First-principles data

formula	symmetry	method	remark	result	measured
tetragonal LiVO2	I4_1/amd	r²SCAN+U	-	mean atomic volume 8.9 Å³/atom	-
orthorhombic Ag2ScVS4	Pmma	r²SCAN	-	magnetic moment 0.00 μB/atom	-
monoclinic Na3OsO6	P2_1	r²SCAN	the magnetic order is undecided	magnetic moment 0.10 μB/atom	-
tetragonal Tl5Te3	I4/mcm	r²SCAN+rVV10	-	formation energy from the elements -0.34 eV/atom	formation enthalpy = -173 kJ/mol (experimental value quoted from earlier work)